Computed values

* AlGa₂Sb₃ (Imm2), at 8 GPa: PBEsol polycrystalline shear modulus in the Voigt-Reuss-Hill approximation 31.08 GPa, Young's modulus (Voigt–Reuss–Hill average) 83.34 GPa, ν_VRH 0.340, polycrystalline P-wave velocity 4.735 km s⁻¹, transverse elastic wave velocity in the polycrystal 2.329 km s⁻¹
* α-cristobalite SiO₂: PBEsol polycrystalline shear modulus in the Voigt-Reuss-Hill approximation 37.28 GPa, Young's modulus (Voigt–Reuss–Hill average) 73.89 GPa, elastic tensor component C11 67.33 GPa, elastic tensor component C12 9.39 GPa, elastic tensor component C13 3.76 GPa, elastic tensor component C33 51.95 GPa [observed: shear modulus 39.1 GPa (single crystal, Brillouin scattering), Young's modulus 65 GPa (low cristobalite, 296 K), C11 59.4 GPa (Brillouin scattering), C12 3.8 GPa (single crystal, Brillouin scattering), C13 -4.4 GPa (single crystal, Brillouin scattering), C33 42.4 GPa (Brillouin scattering)]